Computed values

1. orthorhombic copper zinc silicon selenide, point defect Te_Se (site 3 of 3), 1 in 16: DFT-r2SCAN unit cell dimension a 7.792 angstrom, b lattice parameter 6.803 angstrom, cell parameter along the c axis 6.477 angstrom, ⟨d⟩ from the doped site to its 4 NNs 2.550 angstrom, relative change in volume per atom 1.563 %
2. Ti3Ta3Ge4 (C2): DFT-r2SCAN unit cell dimension a 9.564 angstrom, b lattice parameter 9.642 angstrom, cell parameter along the c axis 3.495 angstrom
3. Ta2CrB6 (P6/mmm): DFT-r2SCAN unit cell dimension a 3.067 angstrom, cell parameter along the c axis 9.669 angstrom
4. SnPSe3 (Pc): DFT-PBEsol unit cell dimension a 6.811 angstrom, b lattice parameter 7.659 angstrom, cell parameter along the c axis 11.52 angstrom [observed: a = 6.814, b = 7.717, c = 11.694 Å (single crystal, 173 K, single-crystal X-ray diffraction, on the paper's own axes)]
5. ordered In0.625Al0.375As (Pm): DFT-r2SCAN unit cell dimension a 7.278 angstrom, b lattice parameter 4.200 angstrom, cell parameter along the c axis 13.93 angstrom
6. Ga2Te5 (I4/m), Cr substituting for Ga, 1 in 8: DFT-r2SCAN unit cell dimension a 8.112 angstrom, cell parameter along the c axis 6.995 angstrom, ⟨d⟩ from the doped site to its 4 NNs 2.670 angstrom, relative change in volume per atom 0.131 %
7. Rb2NaMgF6 (Fm-3m), point defect Li_Mg, 1 in 4: DFT-r2SCAN unit cell dimension a 8.420 angstrom, ⟨d⟩ from the doped site to its 6 NNs 1.973 angstrom, relative change in volume per atom -0.512 %
8. InB3P4 (P-4m2), point defect Se_P (next to 4 B), 6.25% Se: DFT-r2SCAN unit cell dimension a 3.396 angstrom, cell parameter along the c axis 10.17 angstrom, ⟨d⟩ from the doped site to its 4 NNs 2.185 angstrom, relative change in volume per atom 1.259 %
9. Ni2Cu (I41/amd): DFT-r2SCAN unit cell dimension a 3.503 angstrom, cell parameter along the c axis 21.08 angstrom, density 9.290 g cm⁻³, mean nearest-neighbour distance 2.462 angstrom, closest atom–atom distance 2.456 angstrom
10. Au7Sb3 (C2/m), point defect Bi_Sb (10-fold site), 8.33% Bi: DFT-PBEsol unit cell dimension a 19.82 angstrom, b lattice parameter 3.703 angstrom, cell parameter along the c axis 5.703 angstrom, ⟨d⟩ from the doped site to its 10 NNs 3.007 angstrom, relative change in volume per atom 0.513 %
11. Mg6InAl (P4/mmm), Mn substituting for Mg (next to 4 In and 8 Mg), 1 in 24: DFT-r2SCAN unit cell dimension a 4.391 angstrom, cell parameter along the c axis 8.785 angstrom, ⟨d⟩ from the doped site to its 12 NNs 3.084 angstrom, relative change in volume per atom -1.361 %
12. Sr2Pt4AlGe3 (P-4m2): DFT-r2SCAN unit cell dimension a 4.351 angstrom, cell parameter along the c axis 10.35 angstrom
13. Ba2ZnReO6 (Fm-3m): DFT-r2SCAN unit cell dimension a 8.100 angstrom [observed: a = 8.106 Å (300 K, synchrotron X-ray powder diffraction)]
14. Ta2AgF12 (P-1), O substituting for F (site 4 of 6), 1 in 24: r²SCAN+D3(BJ) unit cell dimension a 5.055 angstrom, b lattice parameter 5.427 angstrom, cell parameter along the c axis 8.815 angstrom, ⟨d⟩ from the doped site to its 2 NNs 1.940 angstrom, relative change in volume per atom -1.285 %
15. Ge8Si5C3 (Cm), point defect P_Si (site 1 of 5), 1 in 15: DFT-r2SCAN unit cell dimension a 6.346 angstrom, b lattice parameter 3.663 angstrom, cell parameter along the c axis 24.34 angstrom, ⟨d⟩ from the doped site to its 4 NNs 2.305 angstrom, relative change in volume per atom -0.331 %
16. HfTaZr (P3m1): DFT-PBEsol unit cell dimension a 4.822 angstrom, cell parameter along the c axis 3.004 angstrom, density 12.37 g cm⁻³, mean nearest-neighbour distance 2.895 angstrom, avg. distance from Zr to its 11 NNs 3.051 angstrom
17. LiRaAgAs2 (I-4m2), point defect Sb_As, 1 in 10: DFT-r2SCAN unit cell dimension a 4.709 angstrom, cell parameter along the c axis 10.91 angstrom, ⟨d⟩ from the doped site to its 5 NNs 2.824 angstrom, relative change in volume per atom 1.946 %
18. Hf4ZrSe8Te2 (Cm): r²SCAN+D3(BJ) unit cell dimension a 23.55 angstrom, b lattice parameter 3.800 angstrom, cell parameter along the c axis 9.129 angstrom, density 7.064 g cm⁻³, mean nearest-neighbour distance 2.689 angstrom, angle β between the conventional lattice vectors a and c 103.1 °
19. α-ThSi2-type calcium disilicide, point defect Sr_Ca, 1 in 18: DFT-r2SCAN unit cell dimension a 4.273 angstrom, cell parameter along the c axis 13.53 angstrom, ⟨d⟩ from the doped site to its 12 NNs 3.219 angstrom, relative change in volume per atom 0.642 %
20. chalcostibite CuSbS2 (Pnma), Au substituting for Cu, 1 in 8: DFT-r2SCAN unit cell dimension a 6.118 angstrom, b lattice parameter 3.805 angstrom, cell parameter along the c axis 14.64 angstrom, ⟨d⟩ from the doped site to its 4 NNs 2.485 angstrom, relative change in volume per atom 1.447 %
21. Ga2NP (Pmc2_1): DFT-HSE06 unit cell dimension a 3.512 angstrom, b lattice parameter 6.101 angstrom, cell parameter along the c axis 5.757 angstrom, density 4.966 g cm⁻³, mean nearest-neighbour distance 2.071 angstrom, closest atom–atom distance 1.973 angstrom
22. Cs3PtO4 (I4/mmm), F substituting for O, 1 in 16: DFT-r2SCAN unit cell dimension a 6.816 angstrom, cell parameter along the c axis 7.840 angstrom, average nearest-neighbor distance at the doped site 2.153 angstrom, relative change in volume per atom 0.622 %
23. Hf3Cu4Si4 (C2/m), In substituting for Si (3-fold site), 1 in 12: DFT-r2SCAN unit cell dimension a 7.479 angstrom, b lattice parameter 13.03 angstrom, cell parameter along the c axis 3.926 angstrom, ⟨d⟩ from the doped site to its 3 NNs 2.547 angstrom, relative change in volume per atom 2.048 %
24. MgCd2SeTe2 (C2): DFT-PBEsol unit cell dimension a 7.511 angstrom, b lattice parameter 4.453 angstrom, cell parameter along the c axis 10.12 angstrom